Simulation summary

| Compound | Space group | System | experiment | Functional | Calculated bandgap [eV] |
|---|---|---|---|---|---|
| trigonal cesium antimony bromide | #164 | +2% uniaxial strain along [1-100] | unstrained Cs3Sb2Br9 (P-3m1): optical gap = 2.66 eV (powder, exciton absorption peak) | PBE | 2.01 |
| CuInSSe | #25 | -0.75% uniaxial strain along [100] | unstrained CuInSSe (alloy, I-42d): band gap = 1.2 eV | HSEsol | 0.85 |
| copper tungsten sulfide | - | two-dimensional crystal, +2% biaxial strain in its plane | - | HSE06 | 2.27 |
| ordered Ge$_{0.5}$Si$_{0.5}$C | #156 | +3.6% biaxial strain in the (11-20) plane | - | WC | 1.74 |
| CsLaSe$_{6}$Zr$_{2}$ | #187 | - | - | PBE | 0.00 |
| Ag$_{3}$Ni$_{3}$Sn$_{2}$ | #25 | +0.8% uniaxial strain along [001] | - | PBE | 0.00 |
| HgZnSSe | R3m | -2.4% uniaxial strain along [0001] | - | PBE | 0.00 |
| N$_{3}$Sc$_{2}$Y | #71 | - | - | r²SCAN | 0.38 |